Computed values

| Crystal | Symmetry | System | Theory | Remark | Result | expt. |
|---|---|---|---|---|---|---|
| ZnAl2GeSb4 | I-42m | - | HSE06 hybrid DFT | - | theoretical bandgap energy 0.79 eV | - |
| Be<sub>4</sub>Sr<sub>3</sub>Si<sub>4</sub>B<sub>4</sub>O<sub>21</sub> | No. 4 | - | r2SCAN meta-GGA | - | ΔH<sub>f</sub> -3.01 eV atom⁻¹ | - |
| CaAu2Si2 | I4/mmm | - | r2SCAN meta-GGA | - | mean atomic volume 18.9 Å³ per atom | volume 18.70 Å³/atom (diffraction) |
| AlZn<sub>2</sub>AgSe<sub>4</sub>(103) slab | No. 82 | - | r2SCAN+rVV10 | - | surface energy 0.60 J/m2 | - |
| Zn<sub>2</sub>SiS<sub>2</sub> | No. 44 | - | DD-r2SCANH with spin-orbit coupling | - | theoretical bandgap energy 2.63 eV | - |
| RhRu<sub>3</sub>Sb<sub>9</sub>Te<sub>3</sub> | No. 146 | - | r2SCAN meta-GGA | - | ΔH<sub>f</sub> -0.34 eV atom⁻¹ | - |
| ScHf5C6 | P4/mmm | - | linear response in r2SCAN | - | λ 0.21 | - |
| Mn<sub>6</sub>Cu<sub>2</sub>LiTe<sub>9</sub> | No. 44 | - | r2SCAN meta-GGA | - | rigidity modulus 8 GPa; E 23 GPa | - |
| Cr<sub>2</sub>Al<sub>3</sub>Y<sub>3</sub>O<sub>12</sub> | No. 230 | - | r2SCAN meta-GGA | - | mean atomic volume 11.2 Å³ per atom | - |
| In<sub>6</sub>Te<sub>5</sub> | No. 166 | - | r2SCAN+rVV10 | - | total magnetic moment per atom 0.00 μB per atom | - |
| TiZr<sub>2</sub>Cl<sub>6</sub> | No. 176 | - | r2SCAN+U+rVV10 | - | ΔH<sub>f</sub> -1.86 eV atom⁻¹ | - |
| Hg<sub>5</sub>CuCsAs<sub>4</sub>Te<sub>4</sub>Se<sub>8</sub> | No. 82 | - | HSE06 hybrid DFT | - | theoretical bandgap energy 1.77 eV | - |
| TaCaN<sub>2</sub> | No. 166 | - | G₀W₀@r2SCAN | - | G0W0 quasiparticle lifetime of electrons 2 eV above the Fermi level 3.1 fs; electron IMFP at 2 eV (G0W0) 1.5 nm; electron IMFP at 5 eV (G0W0) 1.1 nm; hot-hole lifetime at 2 eV (G0W0) 3.6 fs; hot-hole inelastic mean free path λ<sub>h</sub> at 2 eV from one-shot GW 1.7 nm | - |
| Cs<sub>7</sub>Cu<sub>7</sub>O<sub>16</sub> | No. 12 | - | r2SCAN+U | - | rigidity modulus 7 GPa; E 18 GPa | - |
| B-type Lu<sub>2</sub>O<sub>3</sub>(20-1) slab | - | - | r2SCAN meta-GGA | - | valence band maximum below the vacuum level 6.51 eV | - |
| As<sub>2</sub>Se<sub>2</sub>S | No. 166 | - | HSE06+D3 | - | static dielectric constant ε<sub>0</sub> 368.5 | - |
| rhombohedral SnNaBr3 | R3c, rhombohedral | - | r2SCAN+rVV10 | - | theoretical minimum direct energy gap 2.73 eV | - |
| Cs3CuZnTe2I2 | I-4m2 | - | r2SCAN meta-GGA | - | total magnetic moment per atom 0.00 μB per atom | - |
| TiCoO<sub>3</sub> | No. 161 | - | r2SCAN meta-GGA | - | rigidity modulus 67 GPa; E 181 GPa | - |
| VRhIn<sub>2</sub>Zn<sub>2</sub>O<sub>9</sub> | No. 63 | - | r2SCAN meta-GGA | - | ΔH<sub>f</sub> -1.80 eV atom⁻¹ | - |
| Zn4Ga3B3O13 | P-43n | - | r2SCAN meta-GGA | - | ΔH<sub>f</sub> -2.06 eV atom⁻¹ | - |
| YIn11N12 | Cm | - | a fit to the RPA's screening (on r2SCAN's bands) | - | range-separation parameter of the model dielectric function 1.30 Å⁻¹ | - |
| Te4S | C2 | (11-1) surface | r2SCAN+rVV10 | may be polar | surface energy 0.29 J/m2 | - |
| Ba2CdAsP | Cmc21 | - | perturbation theory (r2SCAN) | - | ion-clamped dielectric constant passed to AMSET 9.1 | - |
| LiCrC<sub>2</sub>O<sub>6</sub> | No. 148 | - | r2SCAN+U | - | bulk modulus B 85 GPa | - |
| MgAs<sub>2</sub>O<sub>6</sub> | No. 162 | temperature: 300 | r2SCAN meta-GGA | - | c-axis lattice thermal conductivity at 300 K from the Boltzmann transport equation with r2SCAN 9.35 W/(m·K) | - |
| Ta2H3 | R-3c | (01-18) surface | r2SCAN meta-GGA | - | work function 3.95 eV | - |
| Pb2FeOsO6 | Imma | (010) surface | r2SCAN meta-GGA | - | surface energy 0.46 J/m2 | - |
| Hf2Sb3 | P4/nmm | (112) surface | r2SCAN+rVV10 | - | surface energy 0.90 J/m2 | - |
| SnBi<sub>2</sub>AgTlSe<sub>2</sub>S<sub>3</sub> | No. 160 | - | r2SCAN+rVV10 | - | mean atomic volume 25.4 Å³ per atom | - |
| CeSbNTe2 | R-3m | - | r2SCAN meta-GGA | - | mass per unit volume 6.51 g/cm3; energy relative to the most stable decomposition products 66 meV atom⁻¹; E<sub>coh</sub> per atom 4.06 eV atom⁻¹ | - |
| HfTe<sub>5</sub> | No. 63 | - | HSE06 with spin-orbit coupling | - | E<sub>inv</sub> (HSE06, negative for inverted bands) -0.53 eV; HSE06 band gap including spin–orbit coupling 0.00 eV; topological gap (HSE06) 0.00 eV | - |